Within hybrid DFT (HSE06), Au₃W (Pmmm) is found to have an atomic volume of 16.9 Å³/atom. Within PET-MAD-S 1.6 (machine-learned potential), MoZnN₂ (P6₃mc) (+2% isotropic strain within the (10-10) plane) is found to have an atomic volume of 10.8 Å³/atom. Within PET-MAD-S 1.6 (machine-learned potential), ordered In₀.₂₅Ga₀.₇₅As₀.₂₅Sb₀.₇₅ (Cm) (under 3 GPa) is found to have an atomic volume of 22.4 Å³/atom. Within PET-OMAD-S (machine-learned potential), MgCaTe₂ (P4/mmm) is found to have an atomic volume of 28.6 Å³/atom. ordered InP₀.₅Sb₀.₅ (P3m1) was studied in HISS, where its atomic volume equals 29.5 Å³/atom. PbCdSSe (P-6m2) was studied in DFT-LDA, where its atomic volume equals 23.4 Å³/atom. Within r²SCAN+SOC, NiSn (P6/mmm) is found to have an atomic volume of 17.0 Å³/atom. In the lab, NiSn (P63/mmc) shows a volume of 18.18 Å³/atom (diffraction). Within DFT (r2SCAN), NiPt (R-3m) is found to have an atomic volume of 13.4 Å³/atom. Within hybrid DFT (HSE06), A15 BiNb₃ is found to have an atomic volume of 18.9 Å³/atom. Al₂SrSi₂O₈ (P-3) was studied in MACE-MPA-0 (machine-learned potential), where its atomic volume equals 14.1 Å³/atom. Within optB86b-vdW, In₂WZr₃C₂ (P3m1) is found to have an atomic volume of 17.1 Å³/atom. ScSi2 (P21/m) was studied in DFT (r2SCAN), where its atomic volume equals 16.9 Å³/atom. Measurements on ScSi2 (P6/mmm) find a volume of 14.97 Å³/atom (diffraction).